As measured, MgNb2O6 (Pbcn) has a highest zone-centre phonon of 906.8 cm⁻¹ (powder, doped, Raman). According to SevenNet-0+D3(BJ) (machine-learned potential), orthorhombic MgNb₂O₆ (P2₁2₁2) (remark: without LO-TO splitting) has a maximum zone-center phonon frequency (no LO-TO splitting) of 838 1/cm. According to r2SCAN, rhombohedral ZrRuN₂ (R3̄m) (+1.2% shear strain between [0001] and [1-100]) has a lowest q = 0 optical phonon frequency ν_opt (minus sign if imaginary) of 89.34 1/cm.